Computed values

When a neutral Ba vacancy in BaPt₂P₂ (I4/mmm) (25-atom cell) is calculated with r2SCAN, the near-Fermi-level density of states (DOS, window half-width ≈ 0.4 eV) is 0.314 states/eV per atom.

When Ta₄MoCr (P4/mmm) is calculated with PET-OMat-S (machine-learned potential), the c44 is 36.15 GPa, the Hill-averaged Poisson ratio is 0.382, the v_L (polycrystal) is 4.373 km s⁻¹, the transverse elastic wave velocity in the polycrystal is 1.908 km s⁻¹ and the elastic Debye temperature θ_D is 251.1 K.

When the CsPtF₆ (112̄0) surface (R3̄m) (4.0 Å film) is calculated with r2SCAN, the average nearest-neighbour interatomic distance is 2.042 angstrom, the film thickness t from the outermost nuclear positions is 2.635 angstrom and the shortest interatomic contact is 1.892 angstrom.

When the ZnSn₂Bi (112̄0) surface (R3m) (8.7 Å film) is calculated with HSE06 (remark: doubtful: it includes the strain energy of another functional's geometry), the E_surf is 0.34 J m⁻².

We ran r2SCAN on CoGaGe (P4/nmm) and found that its total magnetic moment per atom is 0.21 Bohr magnetons per atom.

We ran SCAN on the (110) surface of chalcopyrite AgInSe2 (I-42d) (8.6 Å film) (remark: doubtful: it includes the strain energy of another functional's geometry) and found that its E_surf is 0.35 J m⁻².

We ran r2SCAN on Ag substituting for Pt in PtPd3P (C2/m) (1 in 6) and found that its energy of substitution is 0.58 eV.

When fischesserite (Ag₃AuSe₂) is calculated with HSE06, the calculated max. energy gap near E_F is 0.908 eV and the calculated HOMO-LUMO energy gap ΔE_HL is 0.908 eV. In experiments on it, the band gap is 0.9 eV (powder, diffuse reflectance).

When the V₂Rh₃ (010) surface (Immm) (3.6 Å film) is calculated with HSE06 (remark: doubtful: it includes the strain energy of another functional's geometry), the E_surf is 2.17 J m⁻².

We ran HISS on the Be₃ZnO₄ (100) surface (I4̄2m) (10.0 Å film) and found that its calculated bandgap is 2.55 eV.

When a 2D sheet of In₃Ga₃STe₅ (Cm) (1 layer) is calculated with HISS, the calculated bandgap is 2.11 eV.

When the MgPtIn (100) surface (I4mm) (13.9 Å film) is calculated with r2SCAN, the work function Φ is 3.94 eV.

When Au₂Bi₃ (P6₃/mmc) is calculated with LDA, the near-Fermi-level density of states (DOS, window half-width ≈ 0.4 eV) is 0.389 states/eV per atom.

When a neutral Ta vacancy (site 3 of 3) in Hf3Ta3NbC7 (P1) (28-atom cell) is calculated with LDA, the near-Fermi-level density of states (DOS, window half-width ≈ 0.4 eV) is 0.242 states/eV per atom.

When an Al-on-Sn substitution in SnHg₃Se₄ (I4̄2m) (1 in 4) is calculated with PBEsol, the energy of substitution is -0.99 eV.

When the (10-10) surface of Fe6Co5Ni (P-3m1) (3.4 Å film) is calculated with r2SCAN (remark: doubtful), the near-Fermi-level density of states (DOS, window half-width ≈ 0.2 eV) is 0.578 states/eV per atom and the spin polarization near the Fermi level is -54.35 %.